Calculated properties

Formula; Space group; System; Method; Remark; Result; measured
TaMoSe4; Cm; -; r2SCAN meta-GGA; -; average DOS within approximately ±0.2 eV of the Fermi level 0.504 states/eV per atom; -
Pb2LaNbS3O3; Pmm2; -; GGA-PBEsol; -; hole effective mass (harmonic mean over directions) 1.040 mₑ; -
beta-KBiS2; -; (11-20) slab, thickness t = 6.2 Å; PBEsol+D3(BJ); -; calculated band gap 0.79 eV; bulk KBiS2 (R-3m): band gap 1.55 eV (powder, diffuse reflectance)
Ti3NbC4; Pm-3m; -; GGA-PBE; -; average DOS within approximately ±0.4 eV of the Fermi level 0.246 states/eV per atom; -
Bi2Te2S; -; sheet; GGA-PBEsol; -; electron effective mass m* 0.11 mₑ; -
Bi13O20; I23; neutral Bi vacancy (4-fold site), 33-atom cell; GGA-PBE; doubtful: the average over energy may be far from the value at the Fermi level itself, and can even change the other way; average DOS within approximately ±0.4 eV of the Fermi level 0.469 states/eV per atom; -
ZrSiS; P4/nmm; neutral S-on-Si antisite, 24-atom cell, from the pure elements; GGA-PBE; doubtful: it includes the strain energy of another functional's geometry; defect formation enthalpy ΔHf 0.52 eV; -
MgCl2; Pmma; sheet, layer count 2; TPSS; -; conduction band minimum below the vacuum level 2.81 eV; -
CsO3Cl; Pmn2_1; (100) slab, thickness t = 6.6 Å; r2SCAN meta-GGA; -; calculated band gap 6.00 eV; -
AuGaGeTe2Se2; C2; -; GGA-PBE; -; atomic volume 29.0 Å^3/atom; -
NiFe; P-6m2; (11-20) slab, thickness t = 6.2 Å; GGA-PBEsol; -; electron work function 4.35 eV; -
Si-II; -; (110) slab, thickness t = 6.8 Å; PET-OMat-S (machine-learned potential); -; E_surf 1.08 J m⁻²; Si (Fd-3m): surface energy 1.81 J/m² (single crystal, (110) face, double cantilever beam)
sinoite (Si2N2O); -; (010) slab, thickness t = 5.5 Å; GGA-PBE; -; conduction band minimum below the vacuum level 3.80 eV; -
ZrSiC2; Pmc2_1; neutral V_Si, 32-atom simulation cell, with respect to the elemental phases; PET-OMat-S (machine-learned potential); -; defect formation enthalpy ΔHf 4.01 eV; -
In5AlAs6; Pmm2; -; GGA-PBEsol; -; atomic volume 27.3 Å^3/atom; -
ordered Cs0.25K0.75F; Pm-3m; -; PET-MAD-S 1.6 (machine-learned potential); -; "G_Hill 17.23 GPa; VRH-averaged elastic modulus E 43.96 GPa; maximum phonon frequency at Γ (simulation cell) 260.3 cm-1; mixing energy relative to CsF and KF in the Fm-3m structure 57.34 meV/atom; polycrystalline Poisson's ratio ν (Hill average) 0.275; aggregate compressional wave velocity VP 4.191 km/s"; -
ullmannite NiSbS; -; neutral V_S, 24-atom simulation cell; DFT-LDA; -; average DOS within approximately ±0.4 eV of the Fermi level 0.481 states/eV per atom; -
YCI; -; N_C in a sheet, x_N = 25%; WC; -; average DOS within approximately ±0.4 eV of the Fermi level 0.179 states/eV per atom; -
Cu2BiSb; P-6m2; Cd_Bi, 12.5% Cd doping, -2% biaxial strain in the (0001) plane; GGA-PBE; -; average DOS within approximately ±0.4 eV of the Fermi level 0.402 states/eV per atom; -
HfC; -; (001) film, about 12 Å thick, with titanium in place of the outermost hafnium; GGA-PBE; -; electron work function 4.81 eV; -
perovskite BaZrS3; -; (001) slab, thickness t = 3.5 Å; GGA-PBE; -; ionization potential (IP) 4.46 eV; -
HfWN2; P-3m1; (10-10) surface, 7.6 Å film; GGA-PBEsol; -; electron work function 3.57 eV; -
chalcopyrite CuGaS2; -; neutral H_i, 32-atom simulation cell; GGA-PBEsol; -; max. displacement of host atoms 0.442 Å; -
3R-NbSe2; R3m; sheet, 4 layers; PBE+D3(BJ); -; electron work function 5.58 eV; NbSe2 (P63/mmc): work function 5.9 eV
Ga5Al2Sb7; Imm2; neutral Li_i, 28-atom simulation cell, with respect to the elemental phases; PET-OMat-S (machine-learned potential); -; defect formation enthalpy ΔHf -0.34 eV; -
InBi; P4/nmm; (001) slab, thickness t = 9.8 Å; GGA-PBEsol; -; "average nearest-neighbor distance 3.048 Å; film thickness t from the outermost nuclear positions 8.535 Å; minimum nearest-neighbour distance 3.029 Å"; -
Sr2HfSnO6; I4/m; (100) slab, thickness t = 5.8 Å; GGA-PBE; -; E_surf 0.98 J m⁻²; -
MoP4; C2/c; -; GGA-PBE; -; atomic volume 16.4 Å^3/atom; -
Ca2Be4As3P; P1; Si_As (site 2 of 3), 1 out of 15; GGA-PBE; doubtful; substitution energy E_sub 1.82 eV; -
Cd4Zn2SeSTe4; C2; -; PBE+D4; -; hole effective mass (harmonic mean over directions) 0.151 mₑ; -
ordered Sn0.5Si0.5O2; C222_1; N_O (site 1 of 2), 1 out of 16; GGA-PBEsol; doubtful: it includes the strain energy of another functional's geometry; substitution energy E_sub 4.92 eV; -
RbC2N3; Pbcm; neutral N interstitial, 24-atom cell, from the pure elements; GGA-PBE; doubtful: it includes the strain energy of another functional's geometry; defect formation enthalpy ΔHf 2.35 eV; -